According to DFT-PBEsol, GeSSe in I212121 has a static dielectric constant of 10.4. According to DFT-PBEsol, ScGaZnO4 in R3m has a static dielectric constant of 16.0. According to DFT-PBEsol, cubic FRb3Te in Pm-3m has a static dielectric constant of 10.2. At the DFT (r2SCAN) level, Al5C3N in P63mc (+2% biaxial strain in the (0001) plane) shows a static dielectric constant of 15.1. According to DFT (r2SCAN), monoclinic CdMg3S2Te3Zn in Cm (-1.6% (001) biaxial strain) has a static dielectric constant of 8.5. At the DFT (r2SCAN) level, SrAlInSnO6 in R3 shows a static dielectric constant of 11.8. In the lab, unstrained GeO2 (P42/mnm) shows a static permittivity of 14.5 (single crystal, in the basal plane, infrared reflectance). At the SOGGA level, rutile GeO2 in P4_2/mnm (+5.4% shear deformation between [001] and [100]) shows a static dielectric constant of 14.2. At the DFT-PBEsol level, cubic AuGaZr in F-43m (remark: doubtful) shows a static dielectric constant of 25.1. At the DFT-PBEsol level, Sr2AuBiO6 in C2/m shows a static dielectric constant of 17.3. At the DFT-PBEsol level, rhombohedral BaO6Sc2Sn in R3 (using the Sc2PbSnO6 cell parameters) shows a static dielectric constant of 16.3. According to DFT-PBEsol, monoclinic La3SSe2Te3Tl3 in Cm has a static dielectric constant of 20.2. At the DFT-PBEsol level, trigonal MgO6S2Zn7 in P3m1 (remark: doubtful) shows a static dielectric constant of 10.0.